Compound, Symmetry, System, Functional, Remark, Highest phonon wavenumber at q = 0 (without LO–TO splitting) [cm^-1], expt.
Ga2Al2NSb3, P-4m2, -, MACE-MPA-0 (machine-learned potential), doubtful: it relaxed to a cell whose proportions differ from the given one's by over 8%; without LO-TO splitting, 368, -
trigonal Te, P3121, -2% biaxial strain in the (0001) plane, PET-MAD-S 1.6+D3(BJ) (machine-learned potential), without LO-TO splitting, 135, unstrained Te (P3221): highest zone-centre phonon 141 cm⁻¹ (Raman at room temperature)
MgY2S4, Fd-3m, with the lattice vectors of MgSc2S4, DFT-PBEsol, without LO-TO splitting, 419, -
TaNiAl2, I4/mmm, -, MACE-MPA-0 (machine-learned potential), doubtful: it relaxed to a cell whose proportions differ from the given one's by over 8%; without LO-TO splitting, 296, -
NaMg4Sc, F-43m, -, SevenNet-0 (machine-learned potential), without LO-TO splitting, 275, -
S, P3_121, -, DFT-PBEsol, without LO-TO splitting, 472, "S (orthorhombic (rhombic), Fddd): highest zone-centre phonon 473 cm⁻¹ (polycrystal, 300 K, Raman-active Ag internal mode, Raman scattering)"
CuPt-type In0.5Ga0.5As, -, (0001)-plane biaxial strain: +0.8%, PET-OMat-S (machine-learned potential), without LO-TO splitting, 230, -
IrOS, Cmmm, -, MACE-MPA-0 (machine-learned potential), without LO-TO splitting, 556, -
L10 NiFe, P4/mmm, +0.8% [001] uniaxial strain, DFT-PBEsol, without LO-TO splitting, 296, -
CoNi2Sn6, Immm, -, PET-OMat-S (machine-learned potential), without LO-TO splitting, 183, -
CdSe, F-43m, with the lattice vectors of CdS, DFT-PBEsol, without LO-TO splitting, 209, "unstrained CdSe (zincblende, F-43m): zone-centre TO phonon 169 cm⁻¹ (300 K)"
Ti2Al3C4, P6_3/mmc, -, PET-OMAD-S (machine-learned potential), without LO-TO splitting, 895, -
Y2GeTiO6, R32, -, MACE-MPA-0+D3(BJ) (machine-learned potential), without LO-TO splitting, 653, -
rock-salt HfN, Fm-3m, -, SevenNet-0 (machine-learned potential), without LO-TO splitting, 346, -
Hf2ZrWSi4, Pmm2, -, PET-MAD-S 1.6 (machine-learned potential), without LO-TO splitting, 384, -
CaPbZr2O6, P4/mmm, -, MACE-MPA-0 (machine-learned potential), without LO-TO splitting, 774, -
Ge2Sb2STe4, Cm, -, PET-OMAD-S (machine-learned potential), without LO-TO splitting, 264, -
ordered InGa0.5Al0.5S3, R3, -, MACE-MPA-0 (machine-learned potential), without LO-TO splitting, 328, -
ordered Sc0.5In0.5N, P4/mmm, "-3% [110] uniaxial strain, lateral dimensions fixed", SevenNet-l3i5+D3(BJ) (machine-learned potential), without LO-TO splitting, 491, -
Mg3CdZn2Te6, Pm, -, SevenNet-0 (machine-learned potential), without LO-TO splitting, 262, -
Li2IrOsO6, R3, -, PET-OMat-S (machine-learned potential), without LO-TO splitting, 686, -
CoCu, P-3m1, -, MACE-MPA-0 (machine-learned potential), without LO-TO splitting, 247, -
B2NP, R3m, +1.6% biaxial strain in the (11-20) plane, DFT (LDA), without LO-TO splitting, 968, -
antifluorite Mg2Sn, Fm-3m, at 0.5 GPa, DFT-PBE, without LO-TO splitting, 234, "Mg2Sn (antifluorite, Fm-3m) at ambient pressure: highest zone-centre phonon 221 cm⁻¹ (ceramic, 300 K, Raman spectroscopy)"